DFT results

Within DFT-PBEsol, PtSi (space group Pmmn, orthorhombic) is found to have a mass per unit volume of 12.75 g cm⁻³, an avg. NN distance r$_{NN}$ of 2.421 Å, a cell parameter a of 3.179 Å, a b-axis length of 4.441 Å, a length of lattice vector c of 4.119 Å and a mean bond length between the Pt site and its 7 nearest neighbours of 2.612 Å. Experimentally, PtSi (orthorhombic, Pnma) has a density of 12.4 g/cm³ (298 K).
RhNiSi3Ge (space group Cm) was studied in DFT-r2SCAN, where its mass per unit volume equals 6.082 g cm⁻³ and its avg. NN distance r$_{NN}$ equals 2.366 Å.
Within DFT-r2SCAN, Rb5AuO2Se (space group P4/mmm) is found to have a mass per unit volume of 4.174 g cm⁻³, an avg. NN distance r$_{NN}$ of 2.623 Å, a cell parameter a of 5.576 Å, a length of lattice vector c of 9.409 Å and a mean bond length between the Rb site and its 2 nearest neighbours of 2.784 Å.
Within DFT-r2SCAN, WTi2Ge2Si4 (space group C2/m) is found to have a mass per unit volume of 6.842 g cm⁻³, an avg. NN distance r$_{NN}$ of 2.633 Å, a cell parameter a of 12.76 Å, a b-axis length of 3.240 Å, a length of lattice vector c of 8.136 Å and a conventional unit-cell parameter β of 129.2 degrees.
Co$_{3}$O$_{4}$Sr (space group Cmmm, orthorhombic) was studied in DFT-r2SCAN, where its mass per unit volume equals 5.216 g cm⁻³, its avg. NN distance r$_{NN}$ equals 1.977 Å, its cell parameter a equals 5.437 Å, its b-axis length equals 10.80 Å, its length of lattice vector c equals 3.563 Å and its mean bond length between the Co site and its 4 nearest neighbours equals 1.897 Å.
Hg$_{2}$Mg$_{3}$S$_{4}$Se (space group I$\bar{4}$m2, tetragonal) was studied in DFT-HSE06, where its mass per unit volume equals 4.604 g cm⁻³, its avg. NN distance r$_{NN}$ equals 2.500 Å, its cell parameter a equals 4.129 Å, its length of lattice vector c equals 28.82 Å and its mean bond length between the Mg site and its 4 nearest neighbours equals 2.462 Å.
EuCd2P2 (space group P-3m1) was studied in DFT-PBEsol, where its mass per unit volume equals 6.617 g cm⁻³, its avg. NN distance r$_{NN}$ equals 2.685 Å, its cell parameter a equals 4.287 Å, its length of lattice vector c equals 6.919 Å and its mean bond length between the Eu site and its 6 nearest neighbours equals 2.982 Å. As measured, it has a = 4.325, c = 7.177 Å (trigonal CaAl2Si2-type, 298 K, XRD).
Within DFT-r2SCAN, SbV$_{2}$ (space group I4/mmm, tetragonal) is found to have a mass per unit volume of 7.899 g cm⁻³, an avg. NN distance r$_{NN}$ of 2.675 Å, a cell parameter a of 3.319 Å, a length of lattice vector c of 8.536 Å and a mean bond length between the Sb site and its 10 nearest neighbours of 2.788 Å.
Within DFT-HSE06, Y4GaInN6 (space group C2/m) is found to have a mass per unit volume of 6.446 g cm⁻³, an avg. NN distance r$_{NN}$ of 2.319 Å, a cell parameter a of 5.873 Å, a b-axis length of 9.940 Å, a length of lattice vector c of 5.870 Å and a conventional unit-cell parameter β of 110.2 degrees.
Within rVV10, C4H5NO4Te (space group P-1) is found to have a mass per unit volume of 2.624 g cm⁻³, an avg. NN distance r$_{NN}$ of 1.299 Å, a cell parameter a of 5.760 Å, a b-axis length of 7.383 Å, a length of lattice vector c of 8.426 Å and a mean bond length between the Te site and its 2 nearest neighbours of 1.887 Å.
NbFeBC (space group P4/nmm) was studied in DFT-PBEsol, where its mass per unit volume equals 7.344 g cm⁻³, its avg. NN distance r$_{NN}$ equals 1.823 Å, its cell parameter a equals 3.226 Å, its length of lattice vector c equals 7.457 Å and its mean bond length between the Nb site and its 5 nearest neighbours equals 2.278 Å.
Within DFT-r2SCAN, AgAlMg$_{2}$ (space group P6$_{3}$/mmc, hexagonal) is found to have a mass per unit volume of 3.974 g cm⁻³, an avg. NN distance r$_{NN}$ of 2.741 Å, a cell parameter a of 4.529 Å, a length of lattice vector c of 8.631 Å and a mean bond length between the Ag site and its 11 nearest neighbours of 2.865 Å.
Within DFT-r2SCAN, Ba$_{2}$CdZn (space group Imm2, orthorhombic) is found to have a mass per unit volume of 5.471 g cm⁻³, an avg. NN distance r$_{NN}$ of 3.158 Å and a mean bond length between the Cd site and its 2 nearest neighbours of 2.723 Å.
Ni6SiC2F6 (space group P-31m) was studied in r²SCAN+rVV10, where its mass per unit volume equals 5.595 g cm⁻³, its avg. NN distance r$_{NN}$ equals 2.000 Å, its cell parameter a equals 5.228 Å, its length of lattice vector c equals 6.498 Å and its mean bond length between the Ni site and its 6 nearest neighbours equals 2.058 Å.
Within rVV10, C$_{22}$H$_{12}$Se$_{2}$ (space group P1, triclinic) is found to have a mass per unit volume of 1.866 g cm⁻³, an avg. NN distance r$_{NN}$ of 1.221 Å, a cell parameter a of 6.251 Å, a b-axis length of 7.789 Å, a length of lattice vector c of 16.03 Å and a mean bond length between the Se site and its 2 nearest neighbours of 1.913 Å.
NiO$_{2}$Sb (space group C222$_{1}$, orthorhombic) (AFM, alternating (100) planes) was studied in DFT-r2SCAN, where its mass per unit volume equals 6.505 g cm⁻³ and its avg. NN distance r$_{NN}$ equals 2.024 Å.
Within DFT-PBEsol, C$_{4}$CoFeMn$_{2}$ (space group I$\bar{4}$, tetragonal) is found to have a mass per unit volume of 5.976 g cm⁻³, an avg. NN distance r$_{NN}$ of 1.825 Å, a cell parameter a of 4.232 Å, a length of lattice vector c of 8.461 Å and a mean bond length between the C site and its 4 nearest neighbours of 1.832 Å.
Within DFT-r2SCAN, AsCaO$_{6}$Sb (space group P312, trigonal) is found to have a mass per unit volume of 4.918 g cm⁻³, an avg. NN distance r$_{NN}$ of 1.924 Å, a cell parameter a of 5.059 Å, a length of lattice vector c of 5.068 Å and a mean bond length between the Ca site and its 6 nearest neighbours of 2.395 Å.
Within DFT-PBEsol, Mn$_{3}$OsSi$_{4}$Y$_{2}$ (space group P$\bar{4}$m2, tetragonal) is found to have a mass per unit volume of 6.906 g cm⁻³, an avg. NN distance r$_{NN}$ of 2.488 Å, a cell parameter a of 3.901 Å, a length of lattice vector c of 10.19 Å and a mean bond length between the Os site and its 4 nearest neighbours of 2.372 Å.
GeHfO$_{8}$Si$_{2}$ (space group P3, trigonal) was studied in DFT-r2SCAN, where its mass per unit volume equals 3.238 g cm⁻³, its avg. NN distance r$_{NN}$ equals 1.650 Å, its cell parameter a equals 5.280 Å, its length of lattice vector c equals 9.247 Å and its mean bond length between the Hf site and its 4 nearest neighbours equals 1.927 Å.
Within DFT-PBEsol, CuIn$_{2}$O$_{4}$ (space group I4/mmm, tetragonal) is found to have a mass per unit volume of 7.389 g cm⁻³, an avg. NN distance r$_{NN}$ of 2.060 Å, a cell parameter a of 3.793 Å, a length of lattice vector c of 11.16 Å and a mean bond length between the In site and its 8 nearest neighbours of 2.368 Å. As measured, it has a = 3.957, c = 12.08 Å (diffraction).
Within DFT-r2SCAN, Y2ScNi9 (space group R-3m) is found to have a mass per unit volume of 7.543 g cm⁻³, an avg. NN distance r$_{NN}$ of 2.503 Å, a cell parameter a of 4.872 Å, a length of lattice vector c of 24.13 Å and a d$_{avg}$ (Ni site to first-shell neighbours) of 2.435 Å.
Within DFT-r2SCAN, Ge$_{2}$NiP$_{3}$ (space group Cm, monoclinic) is found to have a mass per unit volume of 4.460 g cm⁻³, an avg. NN distance r$_{NN}$ of 2.235 Å, a cell parameter a of 6.418 Å, a b-axis length of 11.10 Å, a length of lattice vector c of 6.564 Å and a conventional unit-cell parameter β of 109.0 degrees.
Al$_{6}$CoNiRh$_{4}$ (space group C2/m, monoclinic) was studied in DFT-r2SCAN, where its mass per unit volume equals 7.525 g cm⁻³, its avg. NN distance r$_{NN}$ equals 2.511 Å, its cell parameter a equals 8.273 Å, its b-axis length equals 5.954 Å, its length of lattice vector c equals 6.530 Å and its conventional unit-cell parameter β equals 108.5 degrees.